| crystal | space group | case | method | remark | result | measured |
|---|---|---|---|---|---|---|
| In6TeO12 (0001) | R-3 | - | G0W0@r2SCAN, with the vacuum from r2SCAN | - | EA (G0W0) 5.33 eV; ionisation energy of the most stable surface (G₀W₀) 8.53 eV | - |
| NaErTi2O6 | Pmn21 | - | HSE06 hybrid DFT | 4f levels left out | calculated lowest direct bandgap 4.17 eV; calculated fundamental gap including spin–orbit effects 4.10 eV | - |
| LiGe3AsTe5 | Cm | - | r2SCAN+rVV10 | - | crystallographic density Dx 5.90 g/cm^3; ΔE vs. competing phases 38 meV atom⁻¹; cohesive energy 3.12 eV/atom | - |
| KCu2VS4 | Ama2 | - | r2SCAN meta-GGA | - | conduction-band density of states effective mass 5.57 m₀; density of states effective mass of holes mdh 2.44 m₀; minimum energy separation to the next conduction band for states near the CBM 0.00 eV; effective electron mass mn* in the direction of lowest mass 2.59 m₀; heaviest principal electron mass 11.51 m₀; energy of the lowest opposite-spin conduction state above the conduction band minimum 0.00 eV | - |
| CaBi2Se4 | R-3m | - | r2SCAN+rVV10 | - | crystallographic density Dx 6.49 g/cm^3; ΔE vs. competing phases 19 meV atom⁻¹; cohesive energy 3.55 eV/atom | - |
| Zn2CoTeO6 | C2/c | v_O^{0} defect, O-rich | r2SCAN+U | - | formation energy E_f 2.99 eV | - |
| TiSnO4 (0 1 0) | Cmmm | - | HSE06, as a correction to r2SCAN+rVV10 | the crystal distorts in a learned potential | IP_HSE06 8.33 eV; EA (HSE06, most stable surface) 4.90 eV | - |
| HfIr3 | Pm-3m | - | r2SCAN meta-GGA | - | V/N 15.3 Å³ per atom | volume 15.23 Å³/atom (diffraction) |
| Ba3MoN3 | P63/m | - | r2SCAN meta-GGA | - | crystallographic density Dx 5.31 g/cm^3; ΔE vs. competing phases 20 meV atom⁻¹; cohesive energy 4.64 eV/atom; D(EF) 0.13 per eV per atom | - |
| chromium(III) tantalate | I41md | - | r2SCAN meta-GGA | - | V/N 10.9 Å³ per atom | - |
| MgCd2SeS2 | Cc | - | r2SCAN+rVV10 | - | B0 59 GPa | - |
| YCo12B6 | R-3m | - | r2SCAN meta-GGA | - | E_form -0.25 eV/atom | - |
| AgCuF3 | P21/c | - | r2SCAN+U+rVV10 | - | E_form -1.60 eV/atom | - |
| Ni2O(PO4) | Pnma | (1 0 0) slab | r2SCAN meta-GGA | - | work function φ 7.49 eV | - |
| BaGa2I6 | P42/m | - | r2SCAN+rVV10 | - | V/N 46.2 Å³ per atom | - |
| GdNi3ZnB | P6/mmm | - | r2SCAN meta-GGA | - | modulus of rigidity 70 GPa; modulus of elasticity in tension 182 GPa | - |
| half-Heusler LaPdBi | - | v_La^{0} defect | r2SCAN+rVV10 | - | change in total cell magnetization due to one vacancy 0.00 μB | - |
| Sr2PtGe | P21/m | - | r2SCAN+rVV10 | - | crystallographic density Dx 6.56 g/cm^3; ΔE vs. competing phases 25 meV atom⁻¹; cohesive energy 4.32 eV/atom; D(EF) 0.28 per eV per atom | - |
| MgIn7Nb8F48 | R-3 | - | GGA-PBEsol | - | B0 6 GPa | - |
| BiPtS | P213 | - | r2SCAN meta-GGA | - | modulus of rigidity 36 GPa; modulus of elasticity in tension 96 GPa | - |
| Li5SbO5 | C2/m | - | r2SCAN+rVV10 | - | crystallographic density Dx 3.73 g/cm^3; ΔE vs. competing phases -13 meV atom⁻¹; cohesive energy 4.36 eV/atom | - |
| CsLuZnSe3 | Cmcm | - | r2SCAN+rVV10 | - | B0 31 GPa | - |
| CuC6O4N6H4 | C2/m | - | HSE06 hybrid DFT | - | calculated lowest direct bandgap 3.71 eV | - |
| Zr8O2N3 | R-3m | - | HSE06 hybrid DFT | - | V/N 14.7 Å³ per atom | - |
| Pt3Au7 | C2/m | - | r2SCAN meta-GGA | - | crystallographic density Dx 19.44 g/cm^3; ΔE vs. competing phases 39 meV atom⁻¹; cohesive energy 4.03 eV/atom; D(EF) 0.41 per eV per atom | - |
| La3Au3Sb4 | I-43d | - | r2SCAN meta-GGA | - | crystallographic density Dx 9.33 g/cm^3; ΔE vs. competing phases -69 meV atom⁻¹; cohesive energy 4.30 eV/atom | - |
| Ti2Ta2C3 (0 0 1) | C2/m | - | the study of adsorption in HSE06 (starting from r2SCAN's structures) | - | CO adsorption energy (HSE06) -2.091 eV | - |
| Sn5S6 | C2/m | - | r2SCAN+rVV10 | - | magnetization M 0.00 μB/atom | - |
| NaI3O8 | P-4 | - | r2SCAN meta-GGA | - | B0 19 GPa | - |
| Ta11MoSi24 (2 2 -1) | C2 | - | r2SCAN meta-GGA | - | specific surface energy 2.28 J/m2 | - |
| LaPd3Pt2 (11-20) | P6/mmm | - | r2SCAN meta-GGA | - | specific surface energy 1.55 J/m2 | - |
| double perovskite lanthanum magnesium titanate | - | - | HSE06 hybrid DFT | without LO-TO splitting | highest optical phonon frequency at Γ 721 cm-1 | highest zone-centre phonon 722.2 cm⁻¹ (powder, Raman) |